DFT results

Within r2SCAN, CsKHCl in P4mm (+2.4% [001] uniaxial strain, lateral dimensions fixed) is found to have a theoretical E<sub>g</sub>^dir of 3.684 eV.

PbAs<sub>2</sub>S<sub>4</sub> in Pnma (pressurized to 8 GPa) was studied in SCAN, where its theoretical E<sub>g</sub>^dir equals 0.861 eV.

ZrCd<sub>3</sub> in Pm-3m was studied in PBEsol, where its volumetric mass density equals 8.682 g/cc, its average nearest-neighbor distance equals 3.071 angstrom, its cell length a equals 4.344 angstrom and its mean Cd-site bond distance (CN = 12) equals 3.071 angstrom.

Ni<sub>2</sub>Ag<sub>2</sub>CdGe in P-6m2 was studied in PET-OMat-S (machine-learned potential) (remark: without LO-TO splitting), where its highest optical phonon frequency at Γ equals 225 1/cm.

Ni in Fm-3m was studied in AM05, where its bulk modulus K equals 227 GPa. As measured, Ni (Fm-3m) has a bulk modulus of 177.3 GPa (fcc).

Within LDA, LiAuS in Fddd is found to have a theoretical band gap E<sub>g</sub> of 1.03 eV.

Sc4GaAl3N8 in Pm (+2% uniaxial strain along [100], other dimensions held) was studied in PBEsol, where its hole eff. mass (directional harmonic avg.) equals 0.315 mₑ, its energy relative to the unstrained structure equals 5.346 meV atom⁻¹ and its uniaxial stress (tension positive) equals 8.654 GPa.

Within SevenNet-0+D3(BJ) (machine-learned potential), ordered In<sub>0.25</sub>Ga<sub>0.75</sub>Se<sub>0.625</sub>S<sub>0.375</sub> in P3m1 (remark: without LO-TO splitting) is found to have a highest optical phonon frequency at Γ of 301 1/cm.

L12-ordered Cu<sub>3</sub>Ag (-2% (001) biaxial strain) was studied in r2SCAN, where its lowest zone-centre optic mode frequency (negative when imaginary) equals 113.5 1/cm.

Within r2SCAN+D3(BJ), Hf<sub>3</sub>NbS<sub>8</sub> in P2/m ([010] axis strained uniaxially by +1.5%) (remark: doubtful) is found to have a mean density of states in a window of roughly ±0.4 eV centred on E<sub>F</sub> of 0.246 states/eV per atom.

Co<sub>2</sub>FeAl in Cmmm was studied in LDA, where its mean density of states in a window of roughly ±0.4 eV centred on E<sub>F</sub> equals 0.516 states/eV per atom, its degree of spin polarisation around E<sub>F</sub> equals -9.71 % and its largest local spin magnetic moment μ<sub>spin</sub> equals 2.848 μB. Measurements on CoFe0.5Al0.5 (Pm-3m) find an ordered moment of 2.68 μB (film, 10 nm, for Fe, 300 K, XMCD sum rules).

CsTlCl<sub>3</sub> in Fm-3m ([110] axis strained uniaxially by +2%) was studied in rSCAN, where its energy relative to the unstrained structure equals 0.357 meV atom⁻¹ and its uniaxial stress (tension positive) equals 0.210 GPa.

Co<sub>2</sub>Ag<sub>3</sub>Cu in P2/m (pressurized to 3 GPa) was studied in EAM (force field), where its atomic volume equals 14.2 Å³ per atom.

tetragonal WB (-2% (001) biaxial strain) was studied in PBE (remark: doubtful: the run may have ended in a false, metastable or unconverged electronic or spin state), where its mean density of states in a window of roughly ±0.2 eV centred on E<sub>F</sub> equals 0.284 states/eV per atom.

AgInPb<sub>2</sub> in P-6m2 was studied in LDA, where its mean density of states in a window of roughly ±0.2 eV centred on E<sub>F</sub> equals 0.459 states/eV per atom.

orthorhombic ZnSiN<sub>2</sub> in Pna2<sub>1</sub> ([100] axis strained uniaxially by -0.75%) was studied in PBEsol (remark: without LO-TO splitting), where its highest optical phonon frequency at Γ equals 926 1/cm.

Within PBE, SiWN<sub>2</sub> in P3m1 is found to have a formation energy from the elements of -0.56 eV per atom.

rock salt PbTe was studied in LDA, where its atomic volume equals 32.4 Å³ per atom. Measurements on it find a volume of 29.18 Å³/atom (diffraction).

Within r2SCAN, ScAlO<sub>3</sub> in Cm is found to have a lowest zone-centre optic mode frequency (negative when imaginary) of 26.20 1/cm, a mean electronic dielectric constant ε<sub>∞</sub> of 3.724 and a polarization-averaged long-wavelength refractive index of 1.930.

Within revPBE+D3(BJ), Sr<sub>3</sub>BaHF<sub>7</sub> in Amm2 is found to have an average electron effective mass of 1.73 mₑ.

HfZr<sub>2</sub>N<sub>3</sub> in P-3m1 (+2% biaxial strain in (0001), no Poisson relaxation) was studied in PBE, where its mean density of states in a window of roughly ±0.4 eV centred on E<sub>F</sub> equals 0.343 states/eV per atom, its energy relative to the unstrained structure equals 16.26 meV atom⁻¹ and its mean biaxial stress (tension positive) equals 10.71 GPa.

Hf<sub>2</sub>TiCN<sub>2</sub> in Imm2 (+1.5% (001) biaxial strain) was studied in SevenNet-0 (machine-learned potential), where its energy relative to the unstrained structure equals 6.936 meV atom⁻¹ and its mean biaxial stress (tension positive) equals 6.476 GPa.

Within r2SCAN, Co2Mn2O7 in Fdd2 is found to have a net magnetization of 0.18 μB/atom.

wurtzite CdSe in P63mc (-1.2% biaxial strain in the (0001) plane) was studied in LDA (VWN) (remark: doubtful: the gap is so narrow that the bands may be inverted), where its hole eff. mass (directional harmonic avg.) equals 0.092 mₑ. In experiments on unstrained CdSe (P63mc), the hole mass is 0.6 m_e (density-of-states).

Within r2SCAN, ZrRu<sub>6</sub>Ge<sub>3</sub>Si<sub>3</sub> in P-6m2 (at the lattice parameters of ZrCo<sub>6</sub>Ge<sub>3</sub>Si<sub>3</sub>) is found to have a mean density of states in a window of roughly ±0.4 eV centred on E<sub>F</sub> of 0.702 states/eV per atom.

Within PBE, CaHfNi<sub>2</sub>C<sub>2</sub> in P-4m2 (-1% (001) biaxial strain) is found to have a mean density of states in a window of roughly ±0.2 eV centred on E<sub>F</sub> of 0.484 states/eV per atom, an energy relative to the unstrained structure of 3.556 meV atom⁻¹ and a mean biaxial stress (tension positive) of -3.962 GPa.

AgLiSO4 in P63 was studied in PBE, where its hole eff. mass (directional harmonic avg.) equals 4.897 mₑ.

Ge<sub>2</sub>SiN<sub>4</sub> in I-42d (-1.2% (001) biaxial strain) was studied in PET-OMat-S (machine-learned potential), where its energy relative to the unstrained structure equals 2.990 meV atom⁻¹ and its mean biaxial stress (tension positive) equals -3.519 GPa.

ordered W<sub>0.5</sub>Mo<sub>0.5</sub>Se<sub>3</sub> in Cmmm was studied in r2SCAN, where its mean density of states in a window of roughly ±0.4 eV centred on E<sub>F</sub> equals 0.721 states/eV per atom.

Within SevenNet-l3i5 (machine-learned potential), ordered SnS<sub>0.2</sub>SeTe<sub>0.8</sub> in P3m1 (remark: doubtful: it includes the strain energy of another functional's geometry) is found to have a formation energy from the elements of -0.22 eV per atom.

Mn<sub>3</sub>IrN in P-4m2 was studied in PBEsol (remark: doubtful: it includes the strain energy of another functional's geometry), where its formation energy from the elements equals -0.35 eV per atom.

Within PBE, chalcopyrite BeSiN<sub>2</sub> ([001] axis strained uniaxially by +2.4%) (remark: without LO-TO splitting) is found to have a highest optical phonon frequency at Γ of 860 1/cm.